Simulation summary

According to PBEsol, FeCuSi (Cmcm, #63) (at 4 GPa) has a volume per atom of 10.9 Å³/atom.
At the PBEsol level, lead iron tantalate (P4/mmm, #123) (-3.6% biaxial strain in the (110) plane) (remark: not the ground state; doubtful) shows a volume per atom of 12.0 Å³/atom.
At the PBEsol level, CoPd2Zn (P4mm, #99) shows a volume per atom of 13.2 Å³/atom.
At the rVV10 level, PbSnS2 (Amm2, #38) (+0.5% biaxial strain in the (001) plane) shows a volume per atom of 26.3 Å³/atom.
At the MEAM (force field) level, MnFe8Ni3 (Pmmm, #47) shows a volume per atom of 11.7 Å³/atom.
According to BLYP, Ta3Ir2 (P4/mmm) has a volume per atom of 17.4 Å³/atom.
According to LDA, Cu3BiSe4 (I-42m) has a volume per atom of 22.1 Å³/atom.
According to r²SCAN+D3(BJ), C4H5N3Se5 (P-1, #2) has a volume per atom of 15.8 Å³/atom.
According to HSE06, PdIn2Br4Cl2 (I4/mmm, #139) has a volume per atom of 29.8 Å³/atom.
At the r2SCAN level, Mn2Ag (I4/mmm, #139) (remark: not the ground state) shows a volume per atom of 15.9 Å³/atom.
According to r²SCAN+D3(BJ), Te2O3F2 (P-1, #2) has a volume per atom of 14.1 Å³/atom.
At the r2SCAN level, ordered Cd0.25Hg0.75S (R3m, #160) (+2.4% uniaxial strain along [11-20]) shows a volume per atom of 26.1 Å³/atom.
At the PET-OMAD-S+D3(BJ) (machine-learned potential) level, KCaBi (P4/nmm, #129) shows a volume per atom of 36.8 Å³/atom.
According to optB88-vdW, BaAg2As2 (I4/mmm, #139) has a volume per atom of 23.9 Å³/atom. In experiments on it, the volume is 23.02 Å³/atom (295 K, diffraction).
According to PBEsol, Zn2Al2N2SO (Pm, #6) has a volume per atom of 12.8 Å³/atom.
At the PBEsol level, Al4BP5 (I-4m2, #119) shows a volume per atom of 18.5 Å³/atom.
At the PET-OMAD-S (machine-learned potential) level, lanthanum stannate pyrochlore (+3% uniaxial strain along [110]) shows a volume per atom of 14.2 Å³/atom.
At the SevenNet-0 (machine-learned potential) level, TiFePb2O6 (Fm-3m, #225) shows a volume per atom of 12.5 Å³/atom.
According to PBEsol+D4, Al3Te2Se2 (C2/m, #12) (+0.75% biaxial strain in the (100) plane) has a volume per atom of 22.5 Å³/atom.
According to MEAM (force field), VPd3 (Pm-3m) (+1% biaxial strain in the (001) plane) has a volume per atom of 14.6 Å³/atom. As measured, unstrained VPd3 (I4/mmm) has a volume of 14.34 Å³/atom (diffraction).
According to r2SCAN, Rh5GaAs (P4/mmm, #123) has a volume per atom of 14.6 Å³/atom.
At the r2SCAN level, Y3AgPd2Si2Ge (Amm2, #38) (+1% uniaxial strain along [100]) shows a volume per atom of 19.4 Å³/atom.
At the optPBE-vdW level, KAlSe2 (I4/mcm, #140) shows a volume per atom of 26.8 Å³/atom.
At the BEEF-vdW level, Mg2LuSbO6 (R3, #146) shows a volume per atom of 11.9 Å³/atom.